DFT results

K₂BaCd₂S₄ (space group C2/m, monoclinic) by DFT-PBEsol => V/N 29.1 A^3/atom
La2AgSi (space group Fm-3m) by DFT-HSE06 (remark: without LO-TO splitting) => highest optical phonon frequency at Γ 182 1/cm
NaSrSnBiO₆ (space group F4̄3m, cubic) by DFT-r2SCAN => V/N 13.7 A^3/atom
Mn3Ga (space group Pm-3m) by SevenNet-0 (machine-learned potential) (remark: doubtful: the cell is unstable against strain in DFT) => Voigt–Reuss–Hill shear modulus 27.13 GPa, VRH Young's modulus 74.63 GPa, C11 115.2 GPa, C12 92.17 GPa, C44 47.56 GPa, Poisson's ratio ν_H in the Hill approximation 0.375
Cd₄OS₃ (space group Pmn2₁, orthorhombic), -1.5% axial strain in the [100] direction by DFT-HSE06 => V/N 22.9 A^3/atom
BaPbHfNbO₆ (space group I4̄m2, tetragonal) by MACE-MPA-0 (machine-learned potential) => V/N 14.5 A^3/atom
Ti₂TaCr (space group P4/mmm, tetragonal) by DFT-r2SCAN => V/N 15.7 A^3/atom
SnPt₃Se₈ (space group P3̄m1, trigonal) by r2SCAN-L => average DOS within approximately ±0.4 eV of the Fermi level 0.157 states/eV per atom
zinc telluride (space group P6₃/mmc, hexagonal), at 2 GPa by TM => V/N 26.7 A^3/atom; vs lab value: ZnTe (F-43m) at ambient pressure: volume = 28.08 Å³/atom (diffraction)
cobalt monoboride (space group P6₃/mmc, hexagonal) by MACE-MPA-0 (machine-learned potential) => lowest optical-branch frequency at the BZ center (negative for an imaginary mode) 239.3 1/cm
C₄H₁₄F₂CoN₂O₆ (space group P2₁/c, monoclinic) by DFT-PBEsol => enthalpy of formation -0.85 eV per atom
Ag₂MnWO₆ (space group R3, rhombohedral) by LAK => conduction-band effective mass 2.98 m_e
YRu₄Si₆ (space group I4̄2m, tetragonal), [110] axis strained by -4.5%, remaining dimensions unchanged by AM05 => calculated E_g 0.00 eV
Fe5BGe2 (space group I4/mcm), on the lattice of Fe5BSi2 by DFT-PBEsol => average DOS within approximately ±0.4 eV of the Fermi level 0.971 states/eV per atom, spin polarisation of the electronic states near the Fermi level -40.18 %, Voigt–Reuss–Hill shear modulus 107.0 GPa, VRH Young's modulus 281.8 GPa, C11 468.7 GPa, C12 226.5 GPa
Mo2WCo5Ni4 (space group Pmm2) by TM => average DOS within approximately ±0.4 eV of the Fermi level 1.161 states/eV per atom
Y₂WMoSi₂C (space group Cm, monoclinic) by DFT-HSE06 => calculated E_g 0.00 eV
K₂PdHg₂Cl₈ (space group C2/m, monoclinic) by rMS-RPBEl (remark: doubtful: it includes the strain energy of another functional's geometry) => enthalpy of formation -0.91 eV per atom
YCr4Cu3O12 (space group Im-3) by rMS-RPBEl (remark: doubtful: it includes the strain energy of another functional's geometry) => enthalpy of formation -1.61 eV per atom
La₃Pd₂Ge₄ (space group C2/m, monoclinic), [010] axis strained by +1%, remaining dimensions unchanged by DFT-r2SCAN => average DOS within approximately ±0.2 eV of the Fermi level 0.509 states/eV per atom, strain energy E_s 0.951 meV atom⁻¹, tension-positive uniaxial stress 1.386 GPa
SrNb2S6 (space group P-31m) by DFT-HSE06 => photon energy at which the absorption coefficient reaches 10 μm⁻¹ 1.954 eV, R at 589 nm 37.27 %, optical constant n at 589 nm 3.841, optical constant k at λ = 589 nm 1.029, optical constant n at 193 nm 1.604, optical constant k at λ = 193 nm 1.735
W₄IrPtNi₂Al₈ (space group Fmm2, orthorhombic) by LAK => R at 589 nm 55.11 %, optical constant n at 589 nm 3.016, optical constant n at 193 nm 2.000, optical constant k at λ = 193 nm 2.108
ordered Ta₀.₅Nb₀.₅C (space group C2/m, monoclinic) by DFT-r2SCAN => V/N 11.2 A^3/atom
Sr2Pd2GeSi (space group P4mm) by DFT-r2SCAN => V/N 23.3 A^3/atom
TiNb2Ru4Al (space group R-3m), -2% biaxial strain in the (0001) plane by DFT-PBEsol => average DOS within approximately ±0.2 eV of the Fermi level 0.350 states/eV per atom, strain energy E_s 15.46 meV atom⁻¹, mean in-plane stress σ_∥ (positive = tensile) -8.776 GPa